Simulation summary

[r2SCAN+rVV10] lanthanum tin sulfide (La₂SnS₅) [No. 55]: average volume per atom = 22.5 Å³/atom
[r²SCAN] InBi [P4/nmm]: average volume per atom = 31.6 Å³/atom; vs measured: volume 29.88 Å³/atom (diffraction)